Calculated properties

At the r²SCAN+rVV10 level, Cs$_{3}$NaBe$_{2}$Cl$_{8}$ in P-3m1 shows an atomic volume of 28.2 Å³/atom.
At the r²SCAN level, La2Pt3Cu in Fmmm shows an atomic volume of 22.2 Å³/atom.
According to r²SCAN+U, KTl2Ni2F7 in I4/mmm has an atomic volume of 15.0 Å³/atom.
According to r²SCAN, La3Al2Sn4 in C2/m has an atomic volume of 28.4 Å³/atom.
According to r²SCAN, La2Cu2Ag in Cmmm has an atomic volume of 23.2 Å³/atom.
In experiments on Ba2BiV3O11 (P21/c), the volume is 15.39 Å³/atom (diffraction). According to r²SCAN, Ba$_{2}$BiV$_{3}$O$_{11}$ in P2$_{1}$/c has an atomic volume of 15.7 Å³/atom.
At the r²SCAN level, CuMnSnSe$_{4}$ in Imma shows an atomic volume of 22.5 Å³/atom.
At the r²SCAN level, Sr$_{4}$Mg in I4/mmm shows an atomic volume of 49.1 Å³/atom.
At the r²SCAN level, HfNb2Mo in Immm shows an atomic volume of 18.2 Å³/atom.
At the r²SCAN+rVV10 level, C7H16B9N in Cc shows an atomic volume of 8.6 Å³/atom.
At the r²SCAN level, Pd$_{3}$Au$_{2}$Bi in Cmmm shows an atomic volume of 17.5 Å³/atom.
At the r²SCAN level, RuO3 in P6322 shows an atomic volume of 10.5 Å³/atom.
At the r²SCAN+rVV10 level, BaSrPdAl in R3m shows an atomic volume of 36.0 Å³/atom.
At the r²SCAN level, CaFe$_{4}$Ge$_{6}$ in I-42m shows an atomic volume of 15.8 Å³/atom.
At the r²SCAN+rVV10 level, C$_{10}$H$_{9}$Mo$_{2}$N$_{3}$O$_{8}$ in P-1 shows an atomic volume of 10.5 Å³/atom.
At the r²SCAN+rVV10 level, Fr$_{2}$NaInAs$_{2}$ in Ibam shows an atomic volume of 33.8 Å³/atom.